{"compound": "cementite-type tricobalt carbide", "method": "DFT-r2SCAN", "density [g/cm³]": 8.678, "mean distance to the nearest neighbour [Å]": 1.945, "lattice constant a [Å]": 4.908, "lattice constant b [Å]": 6.639, "lattice constant c [Å]": 4.435, "mean distance from the Co site to its 2 nearest neighbours [Å]": 1.959, "measured": "density = 8.4 g/cm³, a = 4.993, b = 6.707, c = 4.444 Å (diffraction reference data, on the paper's own axes)"}
{"compound": "ST12 germanium", "system": "+2.4% [110] uniaxial strain", "method": "Tersoff (force field)", "volume [Å³/atom]": 21.9, "measured": "unstrained Ge (P43212): volume = 20.45 Å³/atom (diffraction)"}
{"compound": "titanium orthosilicate", "space_group": "Cmmm", "system": "(001) plane strained biaxially by -3%", "method": "DFT (LDA)", "lowest optical phonon at the zone centre (negative if imaginary) [cm⁻¹]": 119.0}
{"compound": "KScTi2O6", "space_group": "Amm2", "method": "HSE03", "calculated smallest direct gap [eV]": 4.218}
{"compound": "Sr2CeWS6", "space_group": "P4/mmm", "system": "external pressure of 8 GPa", "method": "rSCAN", "remark": "doubtful", "magnetic moment [μB/atom]": 0.00}
{"compound": "NbMoS4", "space_group": "P-6m2", "method": "DFT (LDA)", "density of states within about 0.2 eV of the Fermi level [states/eV per atom]": 0.434}
{"compound": "MoSi2C3", "space_group": "P3m1", "method": "PET-MAD-S 1.6 (machine-learned potential)", "shear modulus (Hill average) [GPa]": 120.3, "Young's modulus (Hill average) [GPa]": 303.4, "elastic constant C11 [GPa]": 394.6, "elastic constant C12 [GPa]": 124.1, "elastic constant C13 [GPa]": 104.5, "elastic constant C33 [GPa]": 445.4}
{"compound": "wurtzite ZnSe", "space_group": "P63mc", "method": "GW (G0W0@PBE)", "calculated smallest direct gap [eV]": 2.422, "measured": "band gap = 2.8 eV (wurtzite, 300 K, direct)"}
{"compound": "ordered In0.5Ga0.5P0.5As0.5", "space_group": "R3m", "method": "GFN1-xTB (tight binding)", "volume [Å³/atom]": 24.4}
{"compound": "Cs2Sn2Br3I3", "space_group": "Pmmm", "system": "+1.5% biaxial strain in the (001) plane, other dimensions held", "method": "DFT-PBE", "mean in-plane stress, positive in tension [GPa]": 0.637}
{"compound": "potassium nitrite", "space_group": "Imm2", "method": "PBE0", "calculated smallest direct gap [eV]": 5.325}
{"compound": "PbTiBr6", "space_group": "R3", "method": "PBE+D3(BJ)", "bulk modulus [GPa]": 13}
{"compound": "antimony triiodide", "system": "two-dimensional (2D) nanosheet", "method": "DFT-HSE06", "electron affinity [eV]": 3.94}
{"compound": "TiWSi4", "space_group": "Amm2", "method": "PET-MAD-S 1.6 (machine-learned potential)", "remark": "without LO-TO splitting", "highest zone-center phonon [cm-1]": 435}
{"compound": "ordered LiTa0.5Nb0.5O3", "space_group": "C2", "system": "(001) plane strained biaxially by -0.75%", "method": "DFT-r2SCAN", "volume [Å³/atom]": 11.8}
{"compound": "ordered LiZnP0.5As0.5", "space_group": "R3m", "system": "(0001) plane strained biaxially by +2.4%", "method": "HSE06@PBE", "calculated band gap [eV]": 1.45}